Within DFT-r2SCAN, CsCl-type LaSb (space group Pm-3m) (spin-unpolarized) is found to have an atomic volume of 31.3 Å^3/atom. When LaSb (Fm-3m) is measured, the volume is 34.17 Å³/atom (diffraction). Na3OBr (110) (space group Pm-3m) was studied in DFT-r2SCAN, where its surface energy equals 0.58 J/m^2. InPt4Gd (space group F-43m) was studied in DFT-r2SCAN, where its ρ_calc equals 15.89 g/cc, its energy above the convex hull of competing phases equals 9 meV/atom, its atomisation energy per atom equals 5.72 eV per atom and its DOS(E_F) equals 0.55 per eV per atom. Within DFT-r2SCAN, Al3Ti3C5 (0001) (space group P63/mmc) is found to have a surface energy of 1.59 J/m^2.